Within SevenNet-l3i5 (machine-learned potential), Al6As3GaP4 (R3m) is found to have an elastic tensor component C44 of 31.07 GPa, a Poisson's ratio from the Hill-averaged bulk and shear moduli of 0.294, a theoretical Vickers hardness (H_v, empirical model) of 5.459 GPa, a polycrystalline P-wave velocity of 6.277 km s⁻¹, a polycrystalline transverse sound velocity of 3.390 km s⁻¹ and a θ_D from elastic constants of 402.8 K.
Sc2Se4Zr (Cmmm) was studied in r²SCAN, where its average DOS within approximately ±0.2 eV of the Fermi level equals 0.522 states/eV per atom.
CdIn2N8P2Zn3 (P1) was studied in r2SCAN+D4 (remark: doubtful: it includes the strain energy of another functional's geometry), where its E_form equals -0.4 eV/atom.
Experiment gives SiS2 (bulk chain structure of edge-sharing tetrahedra, Ibam) a highest zone-centre phonon of 630 cm⁻¹ (Raman). Within r2SCAN+D3(BJ), CdI2-type silicon(IV) sulfide (P-3m1) (remark: without LO-TO splitting) is found to have a highest-frequency Γ mode without LO–TO splitting of 579 1/cm.
La3LuO6 (P3m1) (+1.2% axial strain in the [0001] direction) was studied in HSE06, where its calculated bandgap equals 5.3 eV.
Within PBEsol, Cl2Cs (C2/m) (remark: doubtful) is found to have a unit-cell parameter a of 6.658 Å and a lattice parameter b of 6.657 Å.
AuIrTi4 (P4/mmm) was studied in HSE06, where its average DOS within approximately ±0.2 eV of the Fermi level equals 0.290 states/eV per atom, its Voigt–Reuss–Hill shear modulus equals 88.83 GPa, its VRH-averaged elastic modulus E equals 227.4 GPa, its elastic tensor component C11 equals 315.2 GPa, its elastic tensor component C12 equals 89.92 GPa and its elastic tensor component C13 equals 139.3 GPa.
Within HISS+SOC, As4NbTa (Cm) (-1.5% axial strain in the [001] direction) is found to have a cell volume per atom of 17 Å³ per atom.
Cu3FeN6Si6 (P-31m) was studied in PBEsol, where its E_form equals 0.7 eV/atom.
BaRhSi3 (I4mm) was studied in r2SCAN+SOC, where its E_form equals -0.5 eV/atom.
CuY3N (Pm-3m) was studied in PBEsol, where its mass per unit volume equals 5.556 g/cm3, its average nearest-neighbour interatomic distance equals 2.537 Å, its unit-cell parameter a equals 4.686 Å and its avg. NN distance at the Cu site (12 neighbors) equals 3.314 Å.
CoNi3Si8 (Cmmm) was studied in PBEsol, where its e-ph coupling constant equals 0.194 and its average distance an electron travels between collisions at 300 K equals 24.76 nm.